Computed values

Compound & measured & Theory & Volume [A^3/atom] \\
\hline
L12 LuPd3 & volume 16.35 Å³/atom (diffraction) & PET-OMat-S (machine-learned potential) & 16.9 \\